Computed values

| Crystal | Symmetry | System | experiment | Method | Remark | Result |
|---|---|---|---|---|---|---|
| zinc-blende GaP | F-43m | - | highest zone-centre phonon = 367 cm⁻¹ (zinc blende, Raman spectroscopy) | r2SCAN | without LO-TO splitting | highest optical phonon frequency at Γ 362 1/cm |
| S₃Se₅SnW₃ | #156 | - | - | LDA (VWN) | - | N(E) within ~0.4 eV of EF 0.163 states/eV per atom |
| NiO | #166 | - | band gap = 4.0 eV (powder, O K-edge x-ray emission and absorption) | LDA | - | theoretical bandgap energy 0.42 eV |
| MnNbO₂S₂ | #6 | at 8 GPa | - | PBEsol | - | N(E) within ~0.2 eV of EF 0.542 states/eV per atom; spin polarisation in the vicinity of the Fermi level -15.75 %; maximum local spin moment 2.560 μ_B |
| ordered Sn₀.₄Ge₀.₆ | #8 | +2.25% biaxial strain in the (001) plane, other dimensions held | - | PET-MAD-S 1.6 (machine-learned potential) | - | strain energy per atom 9.965 meV per atom; mean in-plane stress σ∥ (positive = tensile) 2.446 GPa |
| CuO₂Zn | #156 | - | - | LDA | - | formation energy per atom -1.12 eV per atom |
| C15 Laves phase BaPd2 | Fd-3m | - | a = 7.953 Å (powder) | PBEsol | - | ρ 9.437 g cm⁻³; average distance from each atom to its closest neighbor 2.954 Å; unit cell dimension a 7.899 Å; Ba-site bond length averaged over the 16 nearest neighbours 3.311 Å |
| HfNb₂O₉Pb₃ | #65 | - | - | WC | - | cell volume per atom 13.5 A^3/atom |
| Ba3CrO5 | I4/mcm | - | - | PBE+U | - | maximum local spin moment 1.940 μ_B |
| SnGeSe2 | - | sheet, +3% biaxial strain in its plane | - | r²SCAN+rVV10 | - | valence band maximum below the vacuum level 5.30 eV |
| B₄Ga₂N₃P₃ | #38 | - | - | HSE06@PBE | - | theoretical smallest direct gap 1.867 eV |
| hcp Al | P63/mmc | started as hcp | Al (Fm-3m): bulk modulus = 75 GPa (adiabatic) | r2SCAN | - | bulk modulus B0 89 GPa |
| ordered In₀.₇₅Ga₁.₂₅NAs | #156 | -1.5% uniaxial strain along [1-100] | - | PBE | - | unit cell dimension a 3.715 Å; c lattice constant 25.22 Å; ρ 5.719 g cm⁻³; average distance from each atom to its closest neighbor 2.224 Å; shortest In nearest-neighbour distance 2.169 Å; distance from In to its farthest first-shell neighbor 2.618 Å |
| Cu₂FN | #115 | - | - | r2SCAN | - | cell volume per atom 11.6 A^3/atom |
| ordered AlAs₀.₅Sb₀.₅ | #156 | -2% biaxial strain in the (0001) plane | - | WC | - | cell volume per atom 25.2 A^3/atom |
| Ba2FeNbO6 | I4/mmm | - | - | PBE+U | - | magnetization M 0.50 μB per atom |
| ordered W₀.₅Mo₀.₅O₃ | #85 | -2.25% uniaxial strain along [100], other dimensions held | - | vdW-DF-cx | doubtful | reciprocal of the direction-averaged inverse hole effective mass 0.829 mₑ |
| ordered Mg₀.₇₅Cd₀.₂₅O | #221 | - | - | r2SCAN | - | cell volume per atom 10.6 A^3/atom |
| Rb4Mn3ZnF12 | Im-3m | - | - | PBE+U | - | cell volume per atom 15.7 A^3/atom |
| CdCuO₂ | #123 | - | - | PBE | - | elastic tensor component C13 56.40 GPa; elastic tensor component C33 177.7 GPa; elastic tensor component C44 20.66 GPa; Hill-averaged Poisson ratio 0.344 |
| Al₂As₄InLu | #123 | - | - | revPBE | - | N(E) within ~0.2 eV of EF 0.322 states/eV per atom |
| InTe | Pnnm | - | InTe (I4/mcm): density = 6.29 g/cm³ (298 K) | PBEsol | - | ρ 6.716 g cm⁻³; average distance from each atom to its closest neighbor 2.864 Å; unit cell dimension a 4.605 Å; lattice parameter b 11.76 Å; c lattice constant 4.428 Å; Te-site bond length averaged over the 3 nearest neighbours 2.919 Å |
| InLu₃O₆ | #6 | - | - | r2SCAN | - | formation energy per atom -3.28 eV per atom |
| MoN₄Nb₂Zr | #156 | - | - | PET-OMat-S (machine-learned potential) | - | G_VRH 150.8 GPa; isotropic Young's modulus in the Voigt–Reuss–Hill (VRH) scheme 383.5 GPa; elastic tensor component C11 422.2 GPa; elastic tensor component C12 160.2 GPa; elastic tensor component C13 205.8 GPa; elastic tensor component C33 568.4 GPa |
| ordered Ga₀.₅Al₀.₅N | #8 | +1% biaxial strain in the (100) plane | - | PBE0@PBE | - | theoretical bandgap energy 4.82 eV |
| ordered ZrSe₀.₅Te₁.₅ | #156 | at 6 GPa | - | PBE+D3(BJ) | - | cell volume per atom 24.9 A^3/atom |
| LiSbSe₂ | #166 | - | - | PBE | without LO-TO splitting | highest optical phonon frequency at Γ 232 1/cm |
| ordered PtNiGe₀.₅Si₁.₅ | #6 | +1.5% uniaxial strain along [100], other dimensions held | - | WC | - | N(E) within ~0.2 eV of EF 0.265 states/eV per atom |
| ordered Ga₀.₅Al₀.₅P | #8 | -0.8% biaxial strain in the (001) plane | - | PBEsol | - | lowest optical-branch frequency at the BZ center (negative for an imaginary mode) 80.13 1/cm; one-third of the trace of the high-frequency dielectric tensor 9.394; direction-averaged n(0) 3.065 |
| AlBN2 | P-4m2 | -3.6% biaxial strain in the (001) plane, other dimensions held | - | LDA (VWN) | doubtful | reciprocal of the direction-averaged inverse hole effective mass 0.860 mₑ |
| As₂Ga₃P | #156 | +1.5% shear strain between [0001] and [1-100] | - | PBE | - | reciprocal of the direction-averaged inverse hole effective mass 0.089 mₑ; strain energy per atom 0.620 meV per atom; shear component of the stress tensor 0.579 GPa |
| Ti | #225 | - | Ti (P63/mmc): volume = 17.66 Å³/atom (diffraction) | PBE | - | cell volume per atom 17.3 A^3/atom |